Compound	Space group	Case	Functional	Result	measured
beta-cobalt	-	-	DFT-PBEsol	cell volume per atom 10.4 A^3/atom	volume = 11.13 Å³/atom (diffraction)
high-temperature clinoenstatite (magnesium metasilicate)	No. 15	(001) face, 7.4 Å thick film	DFT-r2SCAN	calculated minimum direct band gap 4.003 eV	bulk MgSiO3 (enstatite, Pbca): band gap = 8.8 eV (300 K, normal-incidence specular reflectance)